1. LaZrSe3 (C2/m, monoclinic): r2SCAN+rVV10 partial DOS of La 5d states at EF per eV and La atom 0.37, partial DOS of La 4f states at EF per eV and La atom 0.066, partial DOS of Zr 4d states at EF per eV and Zr atom 1.01, partial DOS of Se 4p states at EF per eV and Se atom 0.066
2. C24H34Cl4N2O4Ti (P-1, triclinic): r2SCAN+rVV10 modulus of the titanium nuclear quadrupole coupling e²Qq/h 43.0 MHz, maximum titanium nuclear quadrupole resonance (NQR) frequency 9.17 MHz
3. Ca3Cu2Sb3 (Cmcm, orthorhombic): r2SCAN R at λ = 450 nm 45 %, R at λ = 550 nm 37 %, R at λ = 633 nm 38 %, R at λ = 650 nm 38 %
4. ScVRh2Sb2 (Pmn2_1, orthorhombic): r2SCAN modulus of the vanadium nuclear quadrupole coupling e²Qq/h 1.50 MHz, maximum vanadium nuclear quadrupole resonance (NQR) frequency 0.321 MHz
5. CdGaWO5 (C2/c, monoclinic): r2SCAN+U average spin moment per W atom including induced moments 1 μB
6. Nb6FeNi (I4/mmm, tetragonal): r2SCAN DOS at the Fermi level 0.84 per eV per atom
7. BaHgO2 (R-3m, rhombohedral): r2SCAN modulus of the oxygen nuclear quadrupole coupling e²Qq/h 8.38 MHz, maximum oxygen nuclear quadrupole resonance (NQR) frequency 2.51 MHz
8. Cs3BS3 (P2_1/c, monoclinic): r2SCAN+rVV10 bulk modulus divided by modulus of rigidity 2.06, longitudinal elastic wave velocity (vl) 2.79 km/s, transverse elastic wave velocity vt 1.52 km/s, average sound velocity 1.69 km/s, Debye temperature TD 158 K, κph,min 0.32 W/mK
9. CsNaAl2Cl8 (R-3, rhombohedral): r2SCAN+rVV10 me* in the ab plane 0.43 m₀, electron effective mass along c 0.46 m₀
10. FeCu4ZnAl2 (P4/mmm): r2SCAN ε″ (interband, 0.5 eV) 33, ε″ (interband, 0.75 eV) 20, ε″ (interband, 1 eV) 19, ε″ (interband, 1.25 eV) 18, ε″ (interband, 1.5 eV) 17, ε″ (interband, 2 eV) 13
11. Y6GeAs5 (C2/m): r2SCAN EFG tensor eigenvalue Vzz for Ge 1.67 ×10²¹ V/m², EFG asymmetry parameter η at the Ge site 0.11, modulus of the germanium nuclear quadrupole coupling e²Qq/h 7.93 MHz, maximum germanium nuclear quadrupole resonance (NQR) frequency 1.32 MHz
12. Y3Ag3Zn2 (P-62m, hexagonal): r2SCAN product of resistivity and electron mean free path along the least favourable axis 24.5 ×10⁻¹⁶ Ω m²
13. Pt2Ag7Au2 (C2/m, monoclinic): r2SCAN ε″ (interband, 3 eV) 9.0, ε″ (interband, 5 eV) 4.2
14. C6H6Au2N4Sn (C2/c, monoclinic): r2SCAN+rVV10 E above hull 332 meV/atom, crystal binding energy relative to isolated atoms 4.62 eV/atom, ρ_calc 3.73 g/cm3, heat of formation with spin-orbit effects included 0.152 eV/atom
15. CeRhGe (Pnma): r2SCAN cell volume per atom 19.8 Å³/atom [expt.: volume 19.69 Å³/atom (diffraction)]
16. Sc6SiSe5 (C2/m, monoclinic): r2SCAN shear modulus 51.1 GPa, tensile modulus 127 GPa, ν 0.24, ρ_calc 4.67 g/cm3, bulk modulus 83.0 GPa, universal elastic anisotropy index 0.55